Benchmark for ZrSiS (P4/nmm)

Highest zone-center phonon (calculated without LO-TO splitting)
- calculated, r2SCAN: 344 cm⁻¹
- calculated, MACE-MPA-0 (machine-learned potential): 330.3 cm⁻¹
- calculated, LDA: 366 cm⁻¹
- calculated, r2SCANh: 344 cm⁻¹
- calculated, HSE06: 345 cm⁻¹
- calculated, revPBE+D3: 384 cm⁻¹
- calculated, BLYP: 317 cm⁻¹
- calculated, PBE: 343.3 cm⁻¹
- calculated, rev-vdW-DF2: 342 cm⁻¹
- calculated, PW91: 336.8 cm⁻¹
- calculated, PET-OMAD-S (machine-learned potential): 358 cm⁻¹
- calculated, PBE0: 348 cm⁻¹
- calculated, B3LYP: 336 cm⁻¹
- calculated, PBEsol: 364.9 cm⁻¹
- experiment: 347 cm⁻¹ (tetragonal PbFCl-type, single crystal, 300 K, Raman spectroscopy)

Band gap
- calculated, RPBE: 0.00 eV
- calculated, LAK: 0.00 eV
- calculated, HSE06: 0.00 eV
- calculated, PBEsol: 0.00 eV
- calculated, optB88-vdW: 0.00 eV
- calculated, mBJ: 0.00 eV
- calculated, LDA: 0.00 eV
- calculated, vdW-DF: 0.00 eV
- calculated, BLYP: 0.00 eV
- calculated, SCAN+rVV10: 0.00 eV
- calculated, PW91: 0.00 eV
- calculated, r2SCAN: 0.00 eV
- calculated, PBE: 0.00 eV
- calculated, rSCAN: 0.00 eV
- experiment: 0 eV (tetragonal layered, metallic, no gap)

Density
- calculated, r2SCAN+rVV10: 4.94 g/cm³
- calculated, LDA: 5.167 g/cm³
- calculated, PBE+D3(BJ): 5.059 g/cm³
- calculated, PBEsol: 5.058 g/cm³
- calculated, r2SCAN: 4.9 g/cm³
- calculated, PBE: 4.89 g/cm³
- experiment: 4.91 g/cm³ (tetragonal, directly measured density)